Calculated properties

FeCuZn6 (space group P4/mmm)
functional: TASK
remark: not the ground state
near-Fermi-level density of states (DOS, window half-width ≈ 0.2 eV): 0.325 states/eV per atom
spin polarisation in the vicinity of the Fermi level: -45.28 %
highest spin moment of any atom: 2.765 Bohr magnetons

LaSF (space group R$\bar{3}$m)
functional: DFT (LDA)
calculated minimum direct band gap: 2.953 eV
observed: LaSF (P4/nmm): band gap = 2.71 eV (powder, diffuse reflectance)

Co$_{2}$ZrSi$_{2}$ (space group Fmmm)
functional: hybrid DFT (HSE06)
near-Fermi-level density of states (DOS, window half-width ≈ 0.4 eV): 0.296 states/eV per atom

ordered In$_{1.5}$Al$_{0.5}$S$_{3}$ (space group Cm)
functional: rVV10
remark: without LO-TO splitting
highest Γ-point phonon frequency: 509 cm⁻¹

In$_{2}$GaAl$_{3}$P$_{6}$ (space group C222)
functional: SOGGA11-X
calculated electronic band gap: 4.03 eV

hcp Mg, uniaxial [11$\bar{2}$0] strain of -3.6%
functional: WC
cell volume per atom: 22.2 Å³/atom
observed: unstrained Mg (P63/mmc): volume = 23.24 Å³/atom (diffraction)

ordered Sc$_{0.25}$Al$_{0.75}$N (space group R3m), ε$_{biax}$ = +0.75% in the (0001) plane
functional: DFT (PBEsol)
remark: without LO-TO splitting
highest Γ-point phonon frequency: 798 cm⁻¹

SrNbO$_{3}$ (space group P4/mbm)
functional: DFT (r2SCAN)
near-Fermi-level density of states (DOS, window half-width ≈ 0.2 eV): 0.247 states/eV per atom
energy relative to the I4/mcm phase: -4.21 meV/atom

Hg4Se3Te (space group Cm)
functional: DFT (PBEsol)
polycrystalline shear modulus in the Voigt-Reuss-Hill approximation: 13.39 GPa
Young's modulus (Voigt–Reuss–Hill average): 36.64 GPa
VRH Poisson's ratio: 0.369
polycrystalline P-wave velocity: 2.833 km s⁻¹
transverse sound velocity v$_{t}$ of the polycrystalline aggregate: 1.292 km s⁻¹
Debye temperature from elastic constants: 139.2 K

NaGaPbO$_{4}$ (space group I$\bar{4}$)
functional: hybrid DFT (HSE06)
volumetric mass density: 5.103 g/cm^3
mean nearest-neighbour distance: 1.943 angstrom
length of lattice vector a: 5.410 angstrom
length of lattice vector c: 8.093 angstrom
mean distance between the lead site and the 4 closest atoms: 2.052 angstrom

MgZn$_{2}$O$_{3}$ (space group I$\bar{4}$m2), ε$_{biax}$ = -2% in the (001) plane
functional: hybrid DFT (HSE06)
calculated minimum direct band gap: 3.153 eV
observed: MgZn2O3 (alloy, P63mc): band gap = 3.99 eV (film, optical transmission)

Ba$_{2}$MgSeO$_{6}$ (space group Fm$\bar{3}$m)
functional: DFT (r2SCAN)
lowest zone-centre optic mode frequency (negative when imaginary): 138.8 cm⁻¹
orientation-averaged phonon thermal conductivity at 300 K: 8.450 W/(m K)
average κ$_{L}$ at 300 K (isotopically pure): 8.534 W/(m K)

Li$_{2}$InGaTe$_{4}$ (space group I$\bar{4}$), at 8 gigapascals
functional: hybrid DFT (HSE06)
calculated electronic band gap: 2.38 eV

Rb$_{2}$ZrClI$_{4}$Br (space group I4mm)
functional: mBEEF
remark: doubtful
directionally averaged hole effective mass (harmonic mean): 1.054 m0

L10 MnPd (space group P4/mmm)
functional: PBEsol+DMFT
maximum dynamically screened moment of a d shell in the paramagnetic state: 3.981 Bohr magnetons
largest equal-time local magnetic moment of any d shell: 4.058 Bohr magnetons

Zn$_{2}$LaCu (space group F$\bar{4}$3m)
functional: DFT (PBEsol)
cell volume per atom: 18.6 Å³/atom

AlZn2SbSO5 (space group P1)
functional: MACE-MPA-0+D3(BJ) (machine-learned potential)
lowest zone-centre optic mode frequency (negative when imaginary): 82.55 cm⁻¹

Sc$_{4}$HfTiIn$_{6}$ (space group I4/mmm)
functional: PBEsol+SOC
near-Fermi-level density of states (DOS, window half-width ≈ 0.4 eV): 0.909 states/eV per atom
highest spin moment of any atom: 0.051 Bohr magnetons
max. abs. orbital moment on a single atom: 0.001 Bohr magnetons

YFe$_{2}$Ga$_{2}$C (space group P4/mmm), ε$_{biax}$ = -1.5% in the (001) plane
functional: PET-OMat-S (machine-learned potential)
cell volume per atom: 13.5 Å³/atom

VOsPt$_{2}$ (space group P4/mmm)
functional: rev-vdW-DF2+SOC
net spin moment: 0.07 μB/atom

HgZn2Se3 (space group Imm2)
functional: DFT (r2SCAN)
cell volume per atom: 24.7 Å³/atom

Sc$_{3}$Pt$_{2}$Au (space group P4/mmm)
functional: PBEsol+SOC
near-Fermi-level density of states (DOS, window half-width ≈ 0.2 eV): 0.594 states/eV per atom

Pd$_{7}$Au (space group Fm$\bar{3}$m)
functional: PET-MAD-S 1.6 (machine-learned potential)
polycrystalline P-wave velocity: 4.058 km s⁻¹
transverse sound velocity v$_{t}$ of the polycrystalline aggregate: 1.709 km s⁻¹
Debye temperature from elastic constants: 231.8 K

HfZr$_{2}$Ru$_{3}$Fe$_{3}$Si$_{3}$ (space group Imm2)
functional: hybrid DFT (HSE06)
calculated electronic band gap: 1.62 eV